First-principles data

RbLiO [P4/nmm] | DFT-LDA | electron effective mass 0.45 electron masses
cubic perovskite KTaO3, at 10 GPa | LAK | electron effective mass 0.43 electron masses; vs observed: KTaO3 (perovskite, Pm-3m) at ambient pressure: electron mass = 0.8 m_e (density-of-states, Seebeck coefficient)
Cd2BeSeTe2 [I-4m2, no. 119] | WC | electron effective mass 0.10 electron masses
AlB3N4 [P-43m, no. 215] | DFT (PBE) | electron effective mass 0.41 electron masses
CaMg2Sb2 [P-3m1, no. 164] | DFT (PBEsol) | electron effective mass 0.29 electron masses
ordered AlP0.5As0.5 [P-4m2, no. 115], +1% biaxial strain in the (001) plane | r2SCAN meta-GGA | electron effective mass 0.29 electron masses
ordered In0.5Al0.5P [P-4m2, no. 115], on the lattice of GaAlP2 | vdW-DF-C09 | electron effective mass 0.30 electron masses
OsSb2 [Pnnm] | GLLB-SC | electron effective mass 0.58 electron masses
CdPbS2 [P-4m2, no. 115] | rev-vdW-DF2 | electron effective mass 0.36 electron masses
SiC [P3m1], at 2.5 GPa | GFN1-xTB (tight binding) | electron effective mass 0.60 electron masses; vs observed: SiC (phase not stated) at ambient pressure: electron mass = 0.6 m_e (mean value)
GeC [R-3m], +1% uniaxial strain along [1-100] | DFT (PBEsol) (remark: doubtful) | electron effective mass 0.29 electron masses
GaBP2 [P-4m2, no. 115] | DFT (PBEsol) (remark: doubtful: the gap is so narrow that the bands may be inverted) | electron effective mass 0.25 electron masses
zinc-blende ZnS [F-43m, no. 216] | rev-vdW-DF2 | electron effective mass 0.16 electron masses; vs observed: electron mass = 0.3 m_e (zincblende, 298 K)
Rb4IF3 [Pm-3m, no. 221] | DFT-LDA | electron effective mass 0.45 electron masses
fluorite CdF2 [Fm-3m, no. 225], +0.8% biaxial strain in the (001) plane | DFT (PBEsol) | electron effective mass 0.37 electron masses; vs observed: unstrained CdF2 (Fm-3m): electron mass = 0.4 m_e
rock-salt NaI, at 0.5 GPa | r2SCAN meta-GGA | electron effective mass 0.28 electron masses
AlBP2 [P3m1] | GLLB-SC | electron effective mass 0.30 electron masses
C [Fd-3m, no. 227], +1.6% biaxial strain in the (001) plane, other dimensions held | SCC-DFTB (tight binding) | electron effective mass 0.39 electron masses; vs observed: unstrained C (diamond, Fd-3m): electron mass = 0.386 m_e (single crystal, conductivity, time-resolved cyclotron resonance)
CdTe, -0.5% biaxial strain in the (001) plane | DFT (PBE) | electron effective mass 0.06 electron masses; vs observed: unstrained CdTe (F-43m): electron mass = 0.096 m_e
defect chalcopyrite CdGa2Se4, on the lattice of CdAl2Se4 | PBEsol+D3 | electron effective mass 0.13 electron masses; vs observed: unstrained CdGa2Se4 (I-4): electron mass = 0.14 m_e (single crystal, 13 K, analysis of measured exciton spectra)
CdCS3 [R-3c, no. 167] | DFT (PBEsol) | electron effective mass 0.49 electron masses
ordered Mg0.5Zn0.5Se [R-3m, no. 166] | DFT (PBE) | electron effective mass 0.21 electron masses
perovskite KMgF3 [Pm-3m] | DFT (PBE) | electron effective mass 0.52 electron masses
clausthalite (PbSe), +1.5% uniaxial strain along [001] | DFT (PBEsol) (remark: doubtful: the gap is so narrow that the bands may be inverted) | electron effective mass 0.10 electron masses; vs observed: unstrained PbSe (Fm-3m): electron mass = 0.3 m_e (density-of-states)
LiBPbO4 [I-4, no. 82] | DFT (PBEsol) | electron effective mass 0.59 electron masses
antifluorite Rb2S [Fm-3m, no. 225] | rSCAN | electron effective mass 0.35 electron masses
zinc-blende InP [F-43m], at 3 GPa | DFT (PBEsol) | electron effective mass 0.06 electron masses; vs observed: InP (F-43m) at ambient pressure: electron mass = 0.079 m_e
half-Heusler TiNiGe, at 12 GPa | r2SCAN meta-GGA | electron effective mass 0.89 electron masses
cubic antiperovskite Ca3NBi | DFT-LDA | electron effective mass 0.12 electron masses
GaBNP [P3m1], -1.5% biaxial strain in the (0001) plane | r2SCAN meta-GGA | electron effective mass 0.24 electron masses
B4P3N [P-43m, no. 215] | DFT-LDA | electron effective mass 0.43 electron masses
akimotoite (MgSiO3) [R-3, no. 148] | BLYP | electron effective mass 0.40 electron masses